Calculated properties

Formula; Space group; observed; Functional; Cell volume per atom [A^3/atom]
Ta4Mo2SiCN4; Imm2; -; PET-OMat-S (machine-learned potential); 12
BiSbSe3; R3m, rhombohedral; -; PBE+D3(BJ); 27
W2SSe2Te; Cm, monoclinic; -; r2SCAN+D3(BJ); 21
In2PSb; R3m, rhombohedral; -; PBE; 31
HfWC; P3m1; -; PBEsol; 14
ZrNbBSi; R3m, rhombohedral; -; PET-OMat-S (machine-learned potential); 16
Si3Ge; Cc, monoclinic; -; PBEsol; 19
Pd3PtS4; Fmmm, orthorhombic; -; PBEsol; 18
t-Te; -; volume = 33.99 Å³/atom (diffraction); PET-MAD-S 1.6 (machine-learned potential); 37
Al2CS; R3m, rhombohedral; -; PET-OMAD-S+D3(BJ) (machine-learned potential); 15
Pb2RuTaO6; P4/mmm, tetragonal; -; PET-OMat-S (machine-learned potential); 13
Bi5SbTe9; Cm, monoclinic; -; PBE+D3(BJ); 33